Calculations on a (11-20)-oriented KGdS₂ surface (R-3m) (8.1-Å-thick slab) with PBEsol+U yield a largest atomic spin magnetic moment of 6.884 μ_B.
With r2SCAN, we obtain for a (001)-oriented BaZnSn₂ surface (Cmcm) (4.7-Å-thick slab) an average nearest-neighbour interatomic distance of 2.852 Å, a film thickness (nucleus to nucleus) of 2.767 Å and a min. internuclear distance of 2.618 Å.
With r2SCAN, we obtain for a neutral Ga-on-C antisite in Ti4GaC2 (Cmcm) (42-atom cell) a density of electronic states g(E) within roughly 0.4 eV on either side of the Fermi level of 0.494 states/eV per atom.
With HSE06, we obtain for the (100) surface of Ca3Ag2F8 (P2/m) (20.0 Å film) (remark: doubtful: the cell may not be fully relaxed) a surface energy γ of 0.26 J/m^2.
With r2SCAN, we obtain for the neutral point defect V_{Mo} in NbW₃Mo₂ (P4/mmm) (supercell size: 24 atoms) a density of electronic states g(E) within roughly 0.4 eV on either side of the Fermi level of 0.548 states/eV per atom.
Calculations on Ba₃Ca (P-6m2) with vdW-DF3-opt2 yield a density of electronic states g(E) within roughly 0.2 eV on either side of the Fermi level of 1.605 states/eV per atom and a mean Fermi speed of 1.828 10⁵ m/s.
With PBEsol, we obtain for the neutral point defect V_{Ni} in Rb₄NiO₄ (C2/m) (supercell size: 36 atoms) (remark: doubtful) a density of electronic states g(E) within roughly 0.4 eV on either side of the Fermi level of 0.620 states/eV per atom, a spin polarisation near the Fermi level of -31.49 % and a net spin magnetic moment per cell of 5.245 μ_B.
Calculations on the point defect Ca_{Sc} in ScAlO₃ perovskite (on 1 of 8 sublattice sites) with r2SCAN+rVV10 (remark: doubtful: the moment doesn't fit the electron count, so bands are partly filled on this k-mesh) yield a calculated largest spacing between adjacent energy levels near the Fermi level of 5.061 eV and a calculated ε(lowest unoccupied) − ε(highest occupied) of 0.000 eV.
With r2SCAN, we obtain for a (100)-oriented BaPd₂P₄ surface (I4/mmm) (13.6-Å-thick slab) a work function Φ of 4.23 eV.
With LDA, we obtain for a 2D slab of SnSe (P2₁/m) (4-layer) (remark: doubtful: the cells may differ in a second way, such as a distortion that only some of them made, so their differences needn't come from the stated change) a calculated minimum direct band gap of 0.564 eV. Experiment gives bulk SnSe (orthorhombic (GeS-type, Pnma)) a smallest direct gap of 1.07 eV (single crystal, 20 K, photoreflectance).
Calculations on the (10-10) surface of BaCoO2 (P3121) (16.4 Å film) with r2SCAN yield a surface energy γ of 0.74 J/m^2.
Calculations on a neutral Se-on-Sn antisite in Sn2PtSe6 (P-31m) (27-atom cell, from the pure elements) with HSE06 (remark: doubtful: it includes the strain energy of another functional's geometry) yield an E_form of 2.22 eV.
With r2SCAN+rVV10, we obtain for the neutral point defect V_{Hf} (site 2 of 2) in Hf₃GeO₈ (P2/m) (vs. pure elements, 24 atoms/cell) (remark: doubtful: it includes the strain energy of another functional's geometry) an E_form of 17.97 eV.
Calculations on the neutral point defect V_{C} in La₉In₃C₂ (P-3m1) (supercell size: 28 atoms) with HSEsol yield a density of electronic states g(E) within roughly 0.4 eV on either side of the Fermi level of 0.714 states/eV per atom.
Calculations on a (11-20)-oriented Zr₃C surface (R-3m) (9.7-Å-thick slab) with LDA yield a work function Φ of 3.44 eV.
Calculations on Zn₂SeTe (Cm) with r2SCAN yield a mean atomic volume of 25.5 Å³/atom.